First-principles data

[r2SCAN] RuAl2 in No. 70, ε_[100] = +1%, uniaxial: calculated electronic band gap = 0.22 eV; vs lab value: unstrained RuAl2 (Fddd): band gap 0.3 eV (polycrystal, 95% dense, Arrhenius fit of resistivity above 500 K)
[PBEsol] aluminum phosphate in No. 82, +2% biaxial strain in (001), no Poisson relaxation (remark: without LO-TO splitting): highest optical phonon frequency at Γ = 1102 cm^-1
[PBE] Ga3P2Sb in I-4m2: calculated direct band gap = 0.353 eV; vs lab value: Ga3P2Sb (alloy, F-43m): band gap 1.7 eV (film, spectroscopic ellipsometry)
[r2SCAN] K2MnF4 in I4/mmm, -1.5% uniaxial strain along [110]: net magnetic moment μ = 0.00 μB per atom
[r2SCAN] BaMnGa4O8 in No. 44: net magnetic moment μ = 0.36 μB per atom
[revPBE+U] NaLaHf2O6 in No. 123, under an applied pressure of 12 GPa: calculated direct band gap = 3.708 eV
[PBE] PbSrZr2O6 in No. 25 (remark: doubtful): harmonic average of the effective mass of holes over crystal directions = 1.815 m₀
[PBE] SnTiSi2O8 in No. 47, fixed SnGeSi2O8 cell: mean electronic dielectric constant ε∞ = 4.771